Calculated properties

Compound	Space group	System	Theory	Result	lab value
scheelite scandium orthovanadate	-	-	r2SCAN meta-GGA	lattice parameter a 4.865 Å; c lattice constant 10.63 Å; ρ_calc 4.221 g/cc; mean NN distance 1.810 Å; shortest V nearest-neighbor distance 1.732 Å	ScVO4 (I41/amd): density = 3600 kg/m³
ScSbO4	Cmmm	-0.8% uniaxial deformation along [010]	r2SCAN meta-GGA	lattice parameter a 6.609 Å; lattice constant b 6.832 Å; c lattice constant 3.145 Å; ρ_calc 5.396 g/cc; mean NN distance 1.995 Å; shortest Sb–X distance (X in the first shell) 1.946 Å	-
hexagonal lanthanum sesquioxide	-	-0.75% uniaxial deformation along [1-100]	r2SCAN meta-GGA	lattice parameter a 3.918 Å; c lattice constant 6.138 Å; ρ_calc 6.591 g/cc; mean NN distance 2.430 Å; shortest O–X distance (X in the first shell) 2.363 Å; maximum first-shell bond length around oxygen 2.741 Å	unstrained La2O3 (hexagonal, P-3m1): a = 3.937, c = 6.13 Å, density = 6.51 g/cm³ (X-ray)
Ag3SbO4	P-43n	-	r2SCAN meta-GGA	lattice parameter a 6.271 Å; ρ_calc 6.861 g/cc; mean NN distance 2.072 Å; shortest Sb–X distance (X in the first shell) 1.898 Å; maximum first-shell bond length around antimony 1.898 Å	-
SnAlMg6	P4/mmm	-	r2SCAN meta-GGA	lattice parameter a 4.400 Å; c lattice constant 8.806 Å; ρ_calc 2.839 g/cc; mean NN distance 3.075 Å	-
V3Cu2	I4/mmm	at 3 GPa	r2SCAN meta-GGA	lattice parameter a 2.996 Å; c lattice constant 13.77 Å; ρ_calc 7.526 g/cc; mean NN distance 2.504 Å; shortest V–X distance (X in the first shell) 2.529 Å; maximum first-shell bond length around vanadium 2.996 Å	-
ordered Mg0.5Zn0.5O	P4/nmm	-3% (001) biaxial strain	r2SCAN meta-GGA	lattice parameter a 2.909 Å; c lattice constant 8.734 Å; ρ_calc 5.469 g/cc; mean NN distance 2.057 Å; shortest Zn–X distance (X in the first shell) 2.057 Å; maximum first-shell bond length around zinc 2.244 Å	-
Zn2NiRh	I4/mmm	-	r2SCAN meta-GGA	lattice parameter a 4.134 Å; c lattice constant 5.846 Å; ρ_calc 9.718 g/cc; mean NN distance 2.531 Å; average bond length from Rh to its 8 closest atoms 2.532 Å	-
MoW2Ta	Immm	-	r2SCAN meta-GGA	lattice parameter a 3.188 Å; lattice constant b 4.495 Å; c lattice constant 9.075 Å; ρ_calc 16.46 g/cc; mean NN distance 2.745 Å; shortest Ta–X distance (X in the first shell) 2.756 Å	-
InAl4As3Sb2	Imm2	-	r2SCAN meta-GGA	lattice parameter a 4.220 Å; lattice constant b 4.220 Å; c lattice constant 29.77 Å; ρ_calc 4.329 g/cc; mean NN distance 2.554 Å	-
AgIn3Sb2Te2	P-4m2	+1% biaxial strain in the (001) plane	r2SCAN meta-GGA	lattice parameter a 4.654 Å; c lattice constant 12.91 Å; ρ_calc 5.648 g/cc; mean NN distance 2.821 Å; shortest In–X distance (X in the first shell) 2.834 Å; maximum first-shell bond length around indium 2.857 Å	-
CoCu2In2	P3m1	at 16 GPa	r2SCAN meta-GGA	lattice parameter a 3.997 Å; c lattice constant 5.274 Å; ρ_calc 9.459 g/cc; mean NN distance 2.459 Å	-
MgAl2O4	Cmcm	+1.5% uniaxial strain along [100]	r2SCAN meta-GGA	lattice parameter a 2.817 Å; lattice constant b 9.165 Å; c lattice constant 9.344 Å; ρ_calc 3.917 g/cc; mean NN distance 1.905 Å; shortest O–X distance (X in the first shell) 1.835 Å	MgAl2O4 (Cmcm): a = 2.798, b = 9.253, c = 9.446 Å (single crystal, single-crystal X-ray diffraction, on the paper's own axes); unstrained MgAl2O4 (spinel, Fd-3m): density = 3.6 g/cm³ (296 K)
Ga2Zn2Y	I4/mmm	-	r2SCAN meta-GGA	lattice parameter a 4.096 Å; c lattice constant 10.69 Å; ρ_calc 6.650 g/cc; mean NN distance 2.584 Å; shortest Ga–X distance (X in the first shell) 2.534 Å; maximum first-shell bond length around gallium 2.534 Å	-
zinc monoselenide	-	-	r2SCAN meta-GGA	lattice parameter a 5.665 Å; ρ_calc 5.274 g/cc; mean NN distance 2.453 Å; average bond length from Zn to its 4 closest atoms 2.453 Å	a = 5.667 Å (cubic), density = 5.263 g/cm³
MnCd2I6	P-31m	-	r2SCAN+rVV10	lattice parameter a 7.286 Å; c lattice constant 6.877 Å; ρ_calc 5.469 g/cc; mean NN distance 2.931 Å; average bond length from I to its 3 closest atoms 2.964 Å	-